Calculated properties

Pt4Au (R-3m)
functional: r²SCAN
absorptive part ε_2 of the interband dielectric function averaged from 800 to 2500 nm: 55

TbPt2Sn (P63/mmc)
functional: r²SCAN
abs. cross section per particle volume (small sphere in water, 400–700 nm): 21 μm²/μm³
abs. cross section per particle volume (small sphere in water, 700–1350 nm): 6.1 μm²/μm³

Mo3Rh4 (Immm, #71)
functional: r²SCAN
nearest-neighbour spacing d(Rh–Rh): 2.68 Å
first-neighbor distance r(Mo–Rh): 2.69 Å

CsCoCl3 (P6_3/mmc, #194)
functional: r²SCAN+U+rVV10
largest magnetic moment from the spin density integrated over an atomic sphere: 2.66 Bohr magnetons
energy difference E_non-AM − E_AM between the most stable non-altermagnetic and altermagnetic orders: -0.3 meV per magnetic atom
lab value: ordered moment = 3.11 μB (for Co, extrapolated to 0 K, by neutron diffraction, on a single crystal)

NiRh2Pd2 (P-3m1, #164)
functional: r²SCAN
magnitude of e²qQ/h at the Pd site: 66.6 MHz
maximum palladium nuclear quadrupole resonance (NQR) frequency: 20.0 MHz

K2Zn2CrSe4 (C2/m, #12)
functional: r²SCAN+rVV10
number of 4p electrons per selenium atom in filled states: 5.1
selenium 4p band centre (filled states only, valence band top at zero): -2.69 eV

GaCrO3 (C2/c)
functional: HSE06
theoretical E_g^dir: 4.76 eV

Sr3PoO6 (P2_1/c, #14)
functional: r²SCAN
number of 6p electrons per polonium atom in filled states: 1.3
polonium 6p band centre (filled states only, valence band top at zero): -4.00 eV
number of 2p electrons per oxygen atom in filled states: 5.2
oxygen 2p band centre (filled states only, valence band top at zero): -1.34 eV